| Formula | Space group | Case | Functional | V/N [Å³/atom] | lab value |
|---|---|---|---|---|---|
| BaCaSn2O6 | R32 | - | SevenNet-l3i5 (machine-learned potential) | 13.9 | - |
| RhPt₅Cu₄ | P4/mmm | - | HSE06 | 13.8 | - |
| NaNbO2 | P-6m2 | - | HSE06 | 11.0 | NaNbO2 (P63/mmc): volume = 11.01 Å³/atom (diffraction) |
| Ti₂Mg₃Al₃ | Pmmm | - | r²SCAN | 17.5 | - |
| Sr₃Bi₂S₆ | R3̄m | - | MACE-MPA-0+D3(BJ) (machine-learned potential) | 26.4 | - |
| ordered Cd₀.₇₅Hg₀.₂₅Se₀.₂₅S₀.₇₅ | Amm2 | - | MACE-MPA-0 (machine-learned potential) | 27.4 | - |
| Sc6RuS2 | P-62m | - | OFR2 | 18.6 | - |
| K₅PdAgO₂ | P4/mmm | -1% strain applied along the [001] axis | GAM | 31.0 | - |